Simulation summary

Crystal & Symmetry & Case & Theory & Remark & Result & experiment \\
\hline
KNaNb$_2$O$_6$ & R3 & - & r²SCAN & - & volume 12.7 Å³/atom & - \\
HgPbSe$_2$ & P3m1 & - & LDA & - & calculated smallest direct gap 0.543 eV & - \\
rutile SnO2 & P42/mnm & - & rSCAN & - & hole mass (harmonic mean over directions) 1.462 m_e & - \\
ordered Mg$_{0.25}$Zn$_{0.75}$O & P3m1 & +3% (0001) biaxial strain & HSE06@PBE & - & calculated smallest direct gap 2.779 eV & Mg0.25Zn0.75O (alloy, P63mc): band gap = 3.83 eV (film, optical absorption) \\
Mg$_2$GeO$_2$Se$_2$ & Cm & uniaxial [010] strain of -3% & vdW-DF-C09 & - & mean electron effective mass 0.27 m_e & - \\
HfTaSiGe & Pm & - & MACE-MPA-0 (machine-learned potential) & - & bulk modulus 150 GPa & - \\
Sr$_2$Mn$_2$O$_5$ & P4/mmm & initial symmetry P4/mmm & CHGNet 0.3.0 (machine-learned potential) & not the ground state & volume 13.4 Å³/atom & Sr2Mn2O5 (Pbam): volume = 12.58 Å³/atom (diffraction) \\
CaZn$_2$P$_2$ & P-3m1 & (0001) plane strained biaxially by +2%, remaining dimensions unchanged & GGA-PBEsol & - & lowest optical phonon at the zone centre (negative if imaginary) 84.86 cm⁻¹ & - \\
KAgF2 & P-3m1 & - & LDA & - & formation energy -1.97 eV/atom & - \\
fluorite-type CoSi$_2$ & - & - & optB88-vdW & - & density of states within about 0.2 eV of the Fermi level 0.354 states/eV per atom; mean Fermi velocity 7.307 10⁵ m/s; shear modulus (Hill average) 59.39 GPa; Young's modulus (Hill average) 158.9 GPa; elastic constant C11 217.6 GPa; elastic constant C12 136.8 GPa & Young's modulus = 160 GPa, C11 = 225 GPa (single crystal, 298 K, ultrasonic), C12 = 138 GPa (single crystal, 298 K, ultrasonic) \\
beta-Li2SO4 & P21/c & -3% uniaxial strain along [010] & SevenNet-l3i5 (machine-learned potential) & - & energy relative to the unstrained cell 1.817 meV/atom; uniaxial stress, positive in tension -1.559 GPa & - \\
ordered In$_{0.75}$Ga$_{0.25}$Se & - & 2D slab & revPBE+D3 & doubtful & electron affinity 3.78 eV & - \\
Hf$_3$C$_2$N & C2/m & +0.75% (010) biaxial strain & PET-OMAD-S (machine-learned potential) & - & energy relative to the unstrained cell 2.082 meV/atom; mean in-plane stress, positive in tension 3.722 GPa & - \\
MnPbSnO$_5$ & C2/m & - & r²SCAN & - & largest spin moment on one atom 2.820 μB & - \\
SrBi$_3$ & Pm-3m & - & r2SCAN+D3(BJ) & doubtful & density of states within about 0.2 eV of the Fermi level 0.481 states/eV per atom; mean Fermi velocity 9.505 10⁵ m/s & - \\
NbAg & Pmma & - & GGA-PBEsol & - & volume 16.9 Å³/atom & - \\
Ta3WC4 & C2/m & -3% biaxial strain in the (001) plane & GGA-PBE & - & lattice constant a 10.11 Å; lattice constant b 3.050 Å; lattice constant c 5.585 Å; density 15.20 g/cm³; mean distance to the nearest neighbour 2.170 Å; shortest distance from C to its first shell of neighbours 2.166 Å & - \\
Zr$_2$TiS$_3$Se$_3$ & P3m1 & - & optB88-vdW & - & volume 23.1 Å³/atom & - \\
ordered Hf$_{0.25}$Zr$_{0.75}$O$_2$ & C222 & -1.5% (100) biaxial strain & LDA & - & volume 13.7 Å³/atom & - \\
P$_2$Se$_3$ & P2$_1$/c & - & SevenNet-0+D3(BJ) (machine-learned potential) & - & shear modulus (Hill average) 6.67 GPa; Young's modulus (Hill average) 17.89 GPa; Poisson's ratio (Hill average) 0.341 & - \\
NbSi$_2$C$_2$Sn & P3m1 & - & GGA-PBEsol & - & density 5.518 g/cm³; mean distance to the nearest neighbour 2.026 Å; lattice constant a 3.148 Å; lattice constant c 10.23 Å; mean distance from the Nb site to its 3 nearest neighbours 2.642 Å & - \\
Fe & Im-3m & starting from a body-centered cubic lattice & LDA & - & volume 10.4 Å³/atom & volume = 11.78 Å³/atom (diffraction) \\
RuCoNiSi$_6$ & P3m1 & (0001) plane strained biaxially by +3%, remaining dimensions unchanged & GGA-PBEsol & - & density of states within about 0.2 eV of the Fermi level 0.390 states/eV per atom; mean in-plane stress, positive in tension 9.716 GPa & - \\
tetragonal HfO$_2$ & - & - & SCAN & - & calculated smallest direct gap 5.158 eV & HfO2 (monoclinic, P21/c): smallest direct gap = 5.61 eV (powder, 300 K, diffuse reflectance) \\
H$_2$O & P4$_2$nm & - & GW (G0W0@PBE) & - & calculated band gap 9.01 eV & H2O (ice, P63/mmc): optical gap = 7.4 eV (ultraviolet absorption edge) \\
Mo$_2$SSe$_2$Te & P3m1 & - & WC & - & calculated band gap 0.56 eV & - \\
MoTe$_2$ & - & 2D slab & LDA & without LO-TO splitting & highest zone-center phonon frequency 300 cm-1 & - \\
marcasite-type RuAs$_2$ & - & - & GGA-PBE & without LO-TO splitting & highest zone-center phonon frequency 291 cm-1 & - \\
FeCoNi$_2$ & Fm-3m & - & r2SCAN+rVV10 & - & net magnetic moment 1.59 μB/atom & - \\
NbSe$_2$ & - & 2D slab, in the unit cell of MoSe$_2$ & GGA-PBEsol & - & work function 5.45 eV & - \\
hexagonal La2O3 & P-3m1 & - & WC & doubtful & mean electron effective mass 1.36 m_e & - \\
ordered CdSe$_{0.5}$Te$_{0.5}$ & P-4m2 & - & HSE03 & - & calculated smallest direct gap 1.052 eV & - \\